Compound  Space group  System  Theory  Mean atomic volume [A^3/atom]  lab value
ScMoSnN  P63mc, no. 186  -  DFT (r2SCAN)  16  -
AlB3Sb3As  Pm, no. 6  -  SevenNet-l3i5 (machine-learned potential)  19  -
HfRuIrIn  F-43m, no. 216  -  PET-OMAD-S (machine-learned potential)  16  -
SrCa3S4  Cmmm, no. 65  -  PBEsol+D3  23  -
BBr3  P63/m, no. 176  pressurized to 1 GPa  rVV10  27  BBr3 (P63/m) at ambient pressure: volume 30.65 Å³/atom (diffraction)
HfAuZn2  Fm-3m  -  DFT (r2SCAN)  16  -
B2PAs  P-4m2, no. 115  pressurized to 12 GPa  PET-MAD-S 1.6 (machine-learned potential)  12  -
Mg2GeO4  P-3m1  -  DFT (LDA)  11  Mg2GeO4 (Fd-3m): volume 10.01 Å³/atom (diffraction)
Cs2Na3H5  C2/m, no. 12  -  DFT (r2SCAN)  21  -
CsYS2  R-3m, no. 166  -  r²SCAN50  29  -
RbZnAs  P-6m2  -  MACE-MPA-0 (machine-learned potential)  30  -
GeC  R-3m, no. 166  biaxial ε_∥ = +1.5%, (10-10) plane  PET-OMat-S (machine-learned potential)  13  -